According to r2SCAN, TlAlPo2 (I4/mcm) has a V/N of 34.0 Å³/atom.
According to AM05, MoPtCo (P21/m) (remark: doubtful: it includes the strain energy of another functional's geometry) has a formation energy of -0.20 eV/atom.
At the HSE06 level, NaUSe4 (R-3m) (remark: doubtful: this method may have relaxed the cell to another structure than the given one) shows a formation energy of -0.82 eV/atom.
At the SevenNet-l3i5 (machine-learned potential) level, LuScH4F2 (#139) shows a wavenumber of the lowest-lying optical phonon at the Brillouin zone centre (negative if imaginary) of -208.6 cm⁻¹.
According to PBEsol, MoInOF2 (#123) has a DOS within ~0.2 eV of E_F of 0.562 states/eV per atom.
At the r2SCAN+rVV10 level, rutile NiO2 shows a magnetic moment per atom of 0.16 μB/atom.
According to PBEsol, Eu2PBr (#166) has a lattice parameter along the a axis of 4.195 Å, a unit-cell parameter c of 20.90 Å, a crystal density of 6.489 g/cc, a mean nearest-neighbor separation of 2.924 Å, a shortest Br–neighbor distance in the first coordination shell of 3.117 Å and a distance from Br to its farthest first-shell neighbor of 3.117 Å. Experimentally, Eu2PBr (R-3m) has a = 4.385, c = 21.9 Å (anti-NaFeO2 type).
According to LDA, GaAlBSb3 (#8) has a formation energy of 0.12 eV/atom.
According to PET-OMat-S (machine-learned potential), Ca2CoZn2 (#71) has a shear modulus (VRH average) of 19.03 GPa, a VRH Young's modulus of 50.04 GPa, a Poisson's ratio (Hill) of 0.315, a polycrystalline longitudinal elastic wave velocity v_l of 4.133 km/s, a polycrystalline transverse sound velocity of 2.149 km/s and a Debye temperature derived from elastic moduli of 256.5 K.
According to TM, In2TiS3 (#11) (remark: doubtful: it includes the strain energy of another functional's geometry) has a formation energy of -0.88 eV/atom.
At the LAK level, Pd2PtHg2O8 (C2/m) shows a V/N of 13.6 Å³/atom.
According to SevenNet-l3i5+D3(BJ) (machine-learned potential), In2PbZrO6 (#146) has a bulk modulus of 127 GPa.
At the PBEsol level, InAl5N6 (#156) (-2% biaxial strain parallel to (0001)) shows a V/N of 10.9 Å³/atom.
At the PBEsol+DMFT level, ScPd3B (#221) shows a largest long-lived d-shell local moment in the paramagnetic state of 0.016 Bohr magnetons, a largest instantaneous d-electron local moment of 0.775 Bohr magnetons and a quasiparticle mass renormalisation of 1.017.
At the M08-SO level, HfZr3S4Se4 (#156) shows a calculated E_g^dir of 3.573 eV.
At the MS-PBEl level, TiMn2B4 (#71) shows a magnetic moment per atom of 0.62 μB/atom.
According to LDA, YRu3AlSn (P63/mmc) has a DOS within ~0.4 eV of E_F of 1.164 states/eV per atom and an E − E(P-6m2 ordering) of 26.25 meV atom⁻¹.
According to evGW@r2SCAN, MgC2 (#136) (+1.5% biaxial strain parallel to (110)) has a calculated E_g^dir of 5.710 eV.
At the HSE06 level, TaRu2In (#225) (shear strain of +4.5% between the [110] and [001] directions) shows a calculated band gap of 0.00 eV.
At the PBEsol level, Sr2AuAsO6 (C2/m) (+1.5% biaxial strain in the (010) plane, other dimensions held) shows a calculated band gap of 1.60 eV.
According to PBEsol, B2 NiMn has a lattice parameter along the a axis of 2.869 Å, a crystal density of 7.986 g/cc, a mean nearest-neighbor separation of 2.485 Å, a shortest Ni–neighbor distance in the first coordination shell of 2.485 Å and a distance from Ni to its farthest first-shell neighbor of 2.485 Å. As measured, NiMn (Pm-3m) has a = 2.98 Å (diffraction).
At the r2SCAN level, Ni5Sn (#65) (+1% biaxial strain parallel to (001)) shows a lattice parameter along the a axis of 3.713 Å, a cell parameter along the b axis of 10.72 Å, a unit-cell parameter c of 3.595 Å, a crystal density of 9.567 g/cc, a mean nearest-neighbor separation of 2.480 Å and a shortest Ni–neighbor distance in the first coordination shell of 2.428 Å.
At the LDA level, Ru2CoNiSi4 (#65) (remark: doubtful: the average over energy may be far from the value at the Fermi level itself, and can even change the other way) shows a DOS within ~0.2 eV of E_F of 0.623 states/eV per atom.
At the LDA level, NiAu2InBi (#156) (remark: doubtful: it includes the strain energy of another functional's geometry) shows a formation energy of 0.17 eV/atom.
At the MACE-MPA-0 (machine-learned potential) level, TaIr2 (#227) (remark: without LO-TO splitting) shows an ω_max(Γ) of 287 cm⁻¹.
At the rVV10 level, C9H5F3MoO3 (#1) (at 8 GPa) shows a wavenumber of the lowest-lying optical phonon at the Brillouin zone centre (negative if imaginary) of 66.94 cm⁻¹.
According to r2SCAN+rVV10, ordered VCl0.5I2.5 (#38) has a lattice parameter along the a axis of 6.418 Å, a cell parameter along the b axis of 12.14 Å, a unit-cell parameter c of 6.880 Å, a crystal density of 4.782 g/cc and a mean nearest-neighbor separation of 2.613 Å.
According to PET-OMAD-S (machine-learned potential), Rb2PbS2 (#72) has a V/N of 35.4 Å³/atom.
According to HSEsol, ordered Mn8Sn0.5Ge0.5 (#12) has a calculated band gap of 0.00 eV.
At the SevenNet-0 (machine-learned potential) level, Ti3Sn (#221) (-0.8% biaxial strain parallel to (001)) shows a V/N of 18.0 Å³/atom.
According to mBEEF, Mn2RhAuSb2 (P-4m2) has a magnetic moment per atom of 1.40 μB/atom.
According to PBEsol+DMFT, Ti2Au3 (#63) has a largest long-lived d-shell local moment in the paramagnetic state of 0.574 Bohr magnetons, a largest instantaneous d-electron local moment of 1.727 Bohr magnetons and a quasiparticle mass renormalisation of 1.609.